formula; symmetry; functional; result; lab value
CsGaS2-mC16; C2/c, #15; DFT-HSE06; "calculated least direct gap 4.44 eV; calculated band gap with spin-orbit coupling 4.42 eV"; -
melilite-type Ba2ZnGe2O7; -; DFT-HSE06; calculated least direct gap 5.16 eV; -
HgAu2GeSeS3; Cm, #8; DFT-HSE06; "calculated least direct gap 1.50 eV; calculated band gap with spin-orbit coupling 1.30 eV; density 6.85 g/cm³; energy above competing phases 121 meV/atom"; -
SrLaGaO4; P212121; DFT-HSE06; "calculated least direct gap 5.42 eV; calculated band gap with spin-orbit coupling 5.40 eV; density 5.76 g/cm³; energy above competing phases 16 meV/atom"; SrLaGaO4 (K2NiF4 type, I4/mmm): density 6.388 g/cm³
tin dithiocyanate (Sn(SCN)2); P-1, #2; DFT-HSE06; "calculated least direct gap 3.24 eV; calculated band gap with spin-orbit coupling 3.14 eV"; optical gap 3.37 eV (powder, diffuse reflectance)
BaMg2O3; Immm, #71; DFT-HSE06; calculated least direct gap 4.93 eV; -
K2SiSeS2; C2/m, #12; DFT-HSE06; "calculated least direct gap 3.59 eV; calculated band gap with spin-orbit coupling 3.53 eV"; -
ScInO3; R-3, #148; DFT-HSE06; "calculated least direct gap 5.09 eV; calculated band gap with spin-orbit coupling 4.88 eV"; -
Ge2SeS; Pmc2_1, #26; DFT-HSE06; calculated least direct gap 1.62 eV; Ge2SeS (alloy, Pnma): smallest direct gap 1.38 eV (polarised absorption and photoreflectance)
scheelite-type zirconium orthogermanate; -; DFT-HSE06; calculated least direct gap 5.93 eV; -
Ag2Al2TeS3; C2; DFT-HSE06; "calculated least direct gap 2.66 eV; calculated band gap with spin-orbit coupling 2.55 eV"; -
BiGeTe3; P-31m, #162; DFT-HSE06; "calculated least direct gap 0.50 eV; calculated band gap with spin-orbit coupling 0.14 eV"; -